[r2SCAN] rhombohedral BeZn₃S₄ (space group R3m, rhombohedral), +2.4% uniaxial strain along [1-100] (remark: without LO-TO splitting): highest-frequency Γ mode without LO–TO splitting = 594 cm^-1
[PBEsol] rhombohedral Sn₄SSe₃ (space group R3̄m, rhombohedral), -3.6% uniaxial strain along [1-100]: V/N = 25.3 Å3/atom
[r2SCAN] rhombohedral CsClF₆ (space group R3̄, rhombohedral), +1.6% biaxial strain in the (0001) plane, other dimensions held (remark: without LO-TO splitting): highest-frequency Γ mode without LO–TO splitting = 580 cm^-1
[HSE06] tetragonal BaGa₂Sb (space group P4mm, tetragonal): compression modulus = 33 GPa
[LDA] orthorhombic Cd₄HgS₄Te (space group Imm2, orthorhombic), +2% biaxial strain in the (001) plane, other dimensions held: strain energy E_s = 8.040 meV/atom, average in-plane stress (tensile positive) = 2.361 GPa
[MEAM (force field)] tetragonal CoNi₅ (space group P4/mmm, tetragonal): V/N = 10.9 Å3/atom
[HSE12s+SOC] α-MoO3 (space group Pnma): V/N = 12.8 Å3/atom; vs experiment: volume = 12.68 Å³/atom (diffraction)
[r2SCAN] orthorhombic Ta₂MoWN₄ (space group Amm2, orthorhombic): V/N = 10.5 Å3/atom
[r2SCAN] V2IrRh5 (space group I4/mmm): V/N = 13.5 Å3/atom
[OFR2] trigonal Zr₂PdNi₃Al₂ (space group P3m1, trigonal): V/N = 15.0 Å3/atom
[r2SCAN] orthorhombic K₂NaSbS₂Se₂ (space group Fmm2, orthorhombic): mean high-frequency relative permittivity = 4.196, static refractive index n(0) averaged over directions = 2.048
[PBEsol] rock-salt MgSe, -3% biaxial strain in the (001) plane: computed minimum direct band gap = 2.691 eV; vs experiment: unstrained MgSe (zincblende, F-43m): band gap = 4.0 eV
[r2SCAN] CuNb2Sb3 (space group P-4m2), -0.75% uniaxial strain along [001]: unit-cell edge length a = 3.770 Å, unit-cell parameter c = 8.346 Å, density ρ = 8.605 g/cm³, average nearest-neighbor distance = 2.793 Å, shortest Nb–X distance (X in the first shell) = 2.857 Å, longest Nb–neighbour distance in the first coordination sphere = 2.990 Å
[r2SCAN+rVV10] orthorhombic Hf₂ZrAl₃ (space group Cmmm, orthorhombic): computed band gap = 0.00 eV
[r2SCAN] tetragonal Al₃P₂Bi (space group P4̄m2, tetragonal), on the lattice of Al3P2Sb: average nearest-neighbor distance = 2.454 Å, mean Bi-site bond distance (CN = 4) = 2.641 Å
[BEEF-vdW] trigonal HgGeS (space group P3m1, trigonal), -1.2% biaxial strain in the (0001) plane: V/N = 29.5 Å3/atom